Calculated properties

PBE predicts that CsPbI3 (P4/mbm) (+1% biaxial strain in the (001) plane) has an electron effective mass of 0.20 electron masses. PBEsol predicts that MgScPtSi (P63mc, No. 186) (-3% uniaxial strain parallel to [1-100]) has a volume of 17.1 Å³ per atom. revTPSS gives MoNbO4 (Cmmm, No. 65) a density of states within about 0.2 eV of the Fermi level of 0.583 states/eV per atom. PBEsol gives LiInTe2 (lithium indium telluride) (P3m1, No. 156) (remark: doubtful) a shear modulus (Hill average) of 7.68 GPa, a Young's modulus (Hill average) of 20.85 GPa, an elastic constant C11 of 41.97 GPa, an elastic constant C12 of 26.97 GPa, an elastic constant C13 of 13.39 GPa and an elastic constant C33 of 33.95 GPa. r2SCAN predicts that TiCrP (P-62m, No. 189) has a density of states within about 0.2 eV of the Fermi level of 0.489 states/eV per atom. PBEsol gives ordered SnS1.25Se0.25Te0.5 (Cm, No. 8) (+3% equibiaxial strain in (010)) a lattice constant a of 13.62 Å, a lattice constant b of 7.227 Å, a lattice constant c of 8.054 Å, a density of 4.986 g/cm³, a mean distance to the nearest neighbour of 2.648 Å and a shortest distance from Se to its first shell of neighbours of 2.683 Å. rev-vdW-DF2 gives GeBiSbTe4 (R3m, No. 160) a lattice constant a of 4.321 Å, a lattice constant c of 41.35 Å, a density of 6.809 g/cm³, a mean distance to the nearest neighbour of 3.023 Å, a shortest distance from Bi to its first shell of neighbours of 3.091 Å and a longest distance from Bi to its first shell of neighbours of 3.221 Å. PBE+D3(BJ) gives In2PI (P3m1, No. 156) (+1.6% equibiaxial strain in (0001)) a strain normal to the (0001) plane of -1.126 %. r2SCAN predicts that KLaZrTiO6 (P2/m, No. 10) (external pressure of 6 GPa) has a volume of 12.6 Å³ per atom. PBEsol gives La2ScAlO6 (R-3) (+0.5% uniaxial strain along [1-100]) a lattice constant a of 5.574 Å, a lattice constant c of 13.34 Å, a density of 6.206 g/cm³, a mean distance to the nearest neighbour of 2.025 Å, a shortest distance from La to its first shell of neighbours of 2.399 Å and a longest distance from La to its first shell of neighbours of 2.401 Å. PBEsol predicts that GeTi3O8 (C222, No. 21) (with the lattice vectors of HfTi3O8) has a lowest optical phonon at the zone centre (negative if imaginary) of 134.9 cm⁻¹, a mean electronic relative permittivity of 6.121 and a long-wavelength refractive index (mean over directions) of 2.474. PBEsol predicts that Nb2O5 (niobium pentoxide) (Pmmn, No. 59) has an energy relative to the I4/mmm structure of -136.3 meV/atom. rev-vdW-DF2 predicts that GeSb2Se4 (R-3m) has a formation energy of -0.06 eV per atom. r2SCAN+rVV10 predicts that MgCuO2 (P3m1) has a magnetic moment of 0.24 μB per atom. PBE+U gives V3In2O8 (P4bm, No. 100) a volume of 17.9 Å³ per atom. rSCAN gives AgCo (P-6m2, No. 187) a magnetic moment of 0.89 μB per atom. RPBE gives a nanosheet of WSSe (both in-plane lattice constants changed by +2%) a lowest optical phonon at the zone centre (negative if imaginary) of 184.3 cm⁻¹. optB88-vdW predicts that LiCuIn2Te4 (I-4, No. 82) (+1% equibiaxial strain in (001)) has a hole mass (harmonic mean over directions) of 0.219 m_e. LDA gives fcc iridium a density of states within about 0.2 eV of the Fermi level of 0.943 states/eV per atom and a mean Fermi velocity of 7.771 10⁵ m/s. PBEsol gives FePtNi6 (P4/mmm, No. 123) a density of 11.24 g/cm³, a mean distance to the nearest neighbour of 2.467 Å, a lattice constant a of 3.549 Å, a lattice constant c of 7.076 Å and a mean distance from the Fe site to its 12 nearest neighbours of 2.472 Å. PBE predicts that VWO5 (I4mm, No. 107) (external pressure of 6 GPa) has a lattice constant a of 5.104 Å, a lattice constant c of 8.685 Å, a density of 4.620 g/cm³ and a mean distance to the nearest neighbour of 1.803 Å. PBE predicts that SiC (silicon carbide) (P3m1, No. 156) (-1.5% equibiaxial strain in (0001)) has an energy relative to the unstrained cell of 8.930 meV/atom and a mean in-plane stress, positive in tension of -9.267 GPa. PW91 predicts that CoCuAl (F-43m) (+1% biaxial strain in the (111) plane) has a density of states within about 0.2 eV of the Fermi level of 1.096 states/eV per atom, a mean Fermi velocity of 2.489 10⁵ m/s, a spin polarisation near the Fermi level of -50.61 % and a largest spin moment on one atom of 0.906 μB. PBEsol predicts that Ba3ZrHf2O9 (P4/mmm, No. 123) (+0.5% equibiaxial strain in (001)) has a lattice constant a of 4.179 Å, a lattice constant c of 12.45 Å, a density of 7.672 g/cm³, a mean distance to the nearest neighbour of 2.251 Å, a shortest distance from O to its first shell of neighbours of 2.064 Å and a longest distance from O to its first shell of neighbours of 2.093 Å. PET-OMat-S (machine-learned potential) gives HfSnO4 (Cmmm) (+1.6% biaxial strain in the (100) plane, other dimensions held) an energy relative to the unstrained cell of 10.21 meV/atom and a mean in-plane stress, positive in tension of 7.720 GPa. PBEsol gives hcp Pb (P63/mmc) a bulk modulus of 47 GPa. In experiments on Pb (P63/mmc), the bulk modulus is 46.63 GPa (hcp, high-pressure phase, extrapolated to zero pressure, diamond anvil XRD). r2SCAN predicts that B20 cobalt monosilicide (P213, No. 198) (+2.4% equibiaxial strain in (111)) has a volume of 11.0 Å³ per atom. PBEsol+U gives Ti2CO2 (I-4m2) (+3% uniaxial strain along [100], other dimensions held) a calculated smallest direct gap of 0.968 eV. PBE gives TiRuIrAl (P4mm, No. 99) (+3.6% equibiaxial strain in (110)) a lowest optical phonon at the zone centre (negative if imaginary) of 112.5 cm⁻¹. PBEsol predicts that tetragonal zirconium oxysulfide (biaxially strained by -3.6% in the (110) plane, cell otherwise fixed) has a calculated smallest direct gap of 0.287 eV. optB86b-vdW predicts that ZrTaC2 (P4/mmm, No. 123) has an elastic Debye temperature of 642.3 K. vdW-DF-C09 predicts that Ruddlesden-Popper Ba2PbO4 (I4/mmm) (at 20 GPa) has a volume of 15.4 Å³ per atom. In the lab, Ba2PbO4 (I4/mmm) at ambient pressure shows a volume of 17.53 Å³/atom (diffraction).